LAK run on LiInO2 [R-3m], +1.5% uniaxial strain along [0001] finished: computed Eg (direct) = 3.279 eV
WC run on delafossite AgInO2 [R-3m] finished: computed Eg (direct) = 1.016 eV; vs measured: smallest direct gap 3.0 eV (3-layer polytype, powder, diffuse reflectance)
WC run on Sr2ZrTiO6 [Fm-3m], under uniaxial strain of +3% in the [111] direction finished: computed Eg (direct) = 2.332 eV
GGA-PBE run on HfTiO4 [Cm], (010)-plane biaxial strain: +2% finished: computed Eg (direct) = 3.115 eV